DFT results

| Formula | Symmetry | Case | Theory | Result | lab value |
|---|---|---|---|---|---|
| InGaZnO₄ | R3m | uniaxial strain ε = -4.5% along [112̄0] | HSE | computed direct band gap 2.940 eV; strain energy Es 14.17 meV atom⁻¹; uniaxial tensile stress (negative in compression) -8.816 GPa | unstrained InGaZnO4 (R-3m): band gap = 3.27 eV (powder, optical gap) |
| SrPtO₃ | Imma | biaxially strained by +2% in the (100) plane, cell otherwise fixed | r²SCAN | softest optical mode frequency at q = 0 (negative if unstable) 94.26 cm⁻¹ | - |
| VRh | Cmmm | +4.5% biaxial strain parallel to (100) | HSE | softest optical mode frequency at q = 0 (negative if unstable) 121.9 cm⁻¹ | - |
| CuGa₃P₂S₂ | P4̄m2 | - | GGA-PBEsol | elastic stiffness constant C13 66.17 GPa; elastic stiffness constant C33 122.6 GPa; elastic stiffness constant C44 56.35 GPa; Poisson's ratio (Hill) 0.282; longitudinal wave velocity of the polycrystalline aggregate 5.789 km/s; polycrystalline transverse sound velocity 3.191 km/s | - |